DFT results

We ran DFT-PBE on the (11-20) surface of BeTiB [P-6m2] (4.9 Å film) and found that its computed energy gap is 0.00 eV.
When CuPt-ordered GaAlAs2 [R3m] is calculated with DFT-PBEsol, the computed energy gap is 0.58 eV.
We ran DFT-PBE on ZrPtSi [F-43m] and found that its computed energy gap is 1.34 eV.
When a (11-20)-oriented LiFeN surface [P6_3mc] (8.8 Å film) is calculated with DFT-PBEsol (remark: doubtful), the computed energy gap is 0.00 eV.
We ran DFT (r2SCAN) on wurtzite aluminum phosphide [P6_3mc] and found that its computed energy gap is 2.31 eV. When AlP (adamantine, F-43m) is measured, the band gap is 2.41 eV (300 K).
When a (11-20)-oriented B2NP surface [R3m] (5.8 Å film) is calculated with HSEsol, the computed energy gap is 2.02 eV.
When a (100)-oriented Si2CN4 surface [Aea2] (8.3 Å film) is calculated with DFT-PBEsol, the computed energy gap is 3.60 eV.
We ran GW (G0W0@PBE) on InGaSeS [P3m1] and found that its computed energy gap is 1.35 eV.
We ran HSE06@PBE on a (100)-oriented HZO surface [P2_1] (10.1 Å film) and found that its computed energy gap is 5.18 eV.
When Cs2ClBr [R-3m] is calculated with HSE06@PBE, the computed energy gap is 5.55 eV.
We ran r2SCAN0 on Li2TaNbO6 [R3] and found that its computed energy gap is 6.10 eV.
When SnGeSe2 [P21/m] is calculated with PBE0@PBE, the computed energy gap is 1.62 eV.
When Al3B3N3Sb2P [P-62m] is calculated with DFT (LDA), the computed energy gap is 0.00 eV.
When the (11-20) surface of CuGaAsBr [R3m] (8.1 Å film) is calculated with PBE+D4, the computed energy gap is 1.31 eV.
When SrMgSe2 [P4/mmm] is calculated with hybrid DFT (HSE06), the computed energy gap is 1.79 eV.
We ran DFT (r2SCAN) on LiBiO3 [R-3c] and found that its computed energy gap is 0.80 eV. In the lab, LiBiO3 (Pccn) shows an optical gap of 1.7 eV (diffuse reflectance).
We ran PW91 on a (110)-oriented zincblende mercury telluride surface (11.5 Å film) and found that its computed energy gap is 0.44 eV. Measurements on bulk HgTe (F-43m) find a band gap of 0 eV (a semimetal, at an unstated temperature).
We ran DFT-PBEsol on a (111)-oriented fcc tin surface (13.9 Å film) and found that its computed energy gap is 0.00 eV. When bulk Sn (α, Fd-3m) is measured, the band gap is 0.0 eV (0 K).
When Cs2SnCl6 [Fm-3m] is calculated with HSEsol, the computed energy gap is 3.79 eV. As measured, Cs2SnCl6 (Fm-3m) has an optical gap of 4.66 eV (diffuse reflectance).
When a free-standing 2D crystal of TiSnS2Se2 [Cm] (2 layers) is calculated with PBE+D3(BJ), the computed energy gap is 0.00 eV.
We ran PBE+D3(BJ) on the (110) surface of LaSO [Cmce] (8.2 Å film) and found that its computed energy gap is 1.95 eV. Experiment gives bulk LaSO (Cmce) a band gap of 2.56 eV (powder, diffuse reflectance).
We ran HSE06@PBE on a free-standing 2D crystal of indium monosulfide [C2/m] (2 layers) and found that its computed energy gap is 2.66 eV. In the lab, bulk InS (orthorhombic, Pnnm) shows a band gap of 2.11 eV (single crystal, 10 K, optical absorption).
When anticotunnite rubidium sulfide is calculated with PBE0@PBE, the computed energy gap is 3.84 eV.
We ran DFT-PBEsol on CaH2GeO4 [I-42d] and found that its computed energy gap is 4.26 eV.